Simulation summary

Crystal  Symmetry  Case  Method  Result  observed
V2GeSi3  Amm2  on the lattice of W2GeSi3  r²SCAN  density of states within about 0.2 eV of the Fermi energy 0.428 states/eV per atom; Drude ħω_p (rms average over x, y and z) 4.722 eV; direction-averaged ρλ 12.22 10⁻¹⁶ Ω m²  -
hexagonal ordered Sn<sub>0.5</sub>Ge<sub>0.5</sub>  P-6m2, No. 187  ε_[0001] = -0.75%, uniaxial  r²SCAN  density of states within about 0.2 eV of the Fermi energy 0.029 states/eV per atom; total energy per atom referenced to zero strain 0.624 meV per atom; stress along the uniaxial loading direction (positive for tension) -0.911 GPa  -
orthorhombic SrCuZn<sub>2</sub>Sn  Imm2, No. 44  same cell size and shape as SrAuZn<sub>2</sub>Sn  r²SCAN  density of states within about 0.2 eV of the Fermi energy 0.456 states/eV per atom; Drude ħω_p (rms average over x, y and z) 5.556 eV; direction-averaged ρλ 12.61 10⁻¹⁶ Ω m²  -
orthorhombic ReRh<sub>2</sub>  Cmcm, No. 63  at 7.5 gigapascals  vdW-DF3-opt1  density of states within about 0.2 eV of the Fermi energy 0.626 states/eV per atom  -
orthorhombic HfNbFe  Imma, No. 74  same cell size and shape as TaNbFe  GGA-PBEsol  density of states within about 0.2 eV of the Fermi energy 0.833 states/eV per atom  -
rhombohedral CaZnGa<sub>2</sub>  R-3m, No. 166  -  r²SCAN+D3(BJ)+SOC  density of states within about 0.2 eV of the Fermi energy 0.318 states/eV per atom; average Fermi velocity 7.830 10⁵ m/s  -
hexagonal Ti<sub>3</sub>Ir<sub>2</sub>NiAl<sub>3</sub>  P-62m, No. 189  -  BEEF-vdW  density of states within about 0.2 eV of the Fermi energy 0.381 states/eV per atom; Hill shear modulus 84.35 GPa; modulus of elasticity (Hill average) 216.7 GPa; single-crystal elastic constant C11 282.8 GPa; single-crystal elastic constant C12 126.6 GPa; single-crystal elastic constant C13 113.1 GPa  -
TiMo2Ru3  P4/mmm  on the lattice of TiTa2Ru3  HSEsol  density of states within about 0.2 eV of the Fermi energy 0.885 states/eV per atom  -
tetragonal YZn<sub>2</sub>Ga<sub>2</sub>  I4/mmm, No. 139  at 3 gigapascals  HSE  density of states within about 0.2 eV of the Fermi energy 0.158 states/eV per atom  -
AgCu2Al  I4/mmm  -  SCAN+rVV10  density of states within about 0.2 eV of the Fermi energy 0.291 states/eV per atom; average Fermi velocity 10.43 10⁵ m/s  -
tetragonal MnRh<sub>2</sub>Al<sub>3</sub>  P4/mmm, No. 123  +0.75% biaxial strain parallel to (001)  revTPSS  density of states within about 0.2 eV of the Fermi energy 0.331 states/eV per atom; spin polarisation in the vicinity of the Fermi level 10.44 %; max. atomic spin moment m<sub>s</sub> 2.448 Bohr magnetons  -
hexagonal LaAu<sub>2</sub>Zn<sub>3</sub>  P6/mmm, No. 191  -  rev-vdW-DF2  density of states within about 0.2 eV of the Fermi energy 0.540 states/eV per atom  -
ScRhGaAl4  P4/mmm  -  r²SCAN  density of states within about 0.2 eV of the Fermi energy 0.262 states/eV per atom  -
orthorhombic Nb<sub>2</sub>Pd  Fmmm, No. 69  -0.5% biaxial strain parallel to (100)  r²SCAN  density of states within about 0.2 eV of the Fermi energy 0.672 states/eV per atom; average Fermi velocity 5.269 10⁵ m/s; total energy per atom referenced to zero strain 0.424 meV per atom; ⟨σ<sub>∥</sub>⟩ (tension positive) -0.821 GPa  -
HfZrSnTe6  P312  -  TASK  density of states within about 0.2 eV of the Fermi energy 0.365 states/eV per atom  -
trigonal Ga<sub>2</sub>AlN<sub>2</sub>As  P3m1, No. 156  same cell size and shape as Ga<sub>2</sub>AlN<sub>2</sub>P  SCAN  density of states within about 0.2 eV of the Fermi energy 0.134 states/eV per atom  -
tetragonal NiRhAl<sub>2</sub>  P4/mmm, No. 123  -  r²SCAN  density of states within about 0.2 eV of the Fermi energy 0.533 states/eV per atom; average Fermi velocity 4.874 10⁵ m/s  -
NbS  P-6m2  -  GGA-PBEsol  density of states within about 0.2 eV of the Fermi energy 0.602 states/eV per atom; average Fermi velocity 5.805 10⁵ m/s  -
tetragonal Ta<sub>7</sub>Pt  I4/mmm, No. 139  -  GGA-PBEsol  density of states within about 0.2 eV of the Fermi energy 0.685 states/eV per atom; Hill shear modulus 87.47 GPa; modulus of elasticity (Hill average) 232.3 GPa; single-crystal elastic constant C11 342.8 GPa; single-crystal elastic constant C12 155.5 GPa; single-crystal elastic constant C13 178.9 GPa  -
orthorhombic Ti<sub>3</sub>Se  Cmcm, No. 63  -  HSEsol  density of states within about 0.2 eV of the Fermi energy 0.371 states/eV per atom  -
tetragonal Co<sub>2</sub>B  I4/mcm, No. 140  +0.8% biaxial strain parallel to (001)  r²SCAN  density of states within about 0.2 eV of the Fermi energy 0.519 states/eV per atom; spin polarisation in the vicinity of the Fermi level -57.74 %; max. atomic spin moment m<sub>s</sub> 1.450 Bohr magnetons; total energy per atom referenced to zero strain 1.721 meV per atom; ⟨σ<sub>∥</sub>⟩ (tension positive) 3.726 GPa  unstrained Co2B (I4/mcm): ordered moment = 0.764 μB (for Co, saturation magnetization)
Hf3C2P  P-3m1  -  r²SCAN-L  density of states within about 0.2 eV of the Fermi energy 0.185 states/eV per atom  -
NiAgIn4  P4/mmm  at 1.5 GPa  BLYP  density of states within about 0.2 eV of the Fermi energy 0.431 states/eV per atom  -
tetragonal Ti<sub>2</sub>Pt<sub>2</sub>NiCuAl<sub>2</sub>  P-4m2, No. 115  at 2.5 gigapascals  GGA-PBEsol  density of states within about 0.2 eV of the Fermi energy 0.637 states/eV per atom  -